Task: estimate the DFT (PBEsol) result for PbO2 in I41/amd.
Answer: V/N 16 Å^3/atom
In experiments on PbO2 (P42/mnm), the volume is 13.88 Å³/atom (diffraction).